Calculated properties

When rutile-type SiO2 is calculated with optB88-vdW, the cell volume per atom is 8.1 Å³ per atom. In the lab, SiO2 (P42/mnm) shows a volume of 7.77 Å³/atom (diffraction).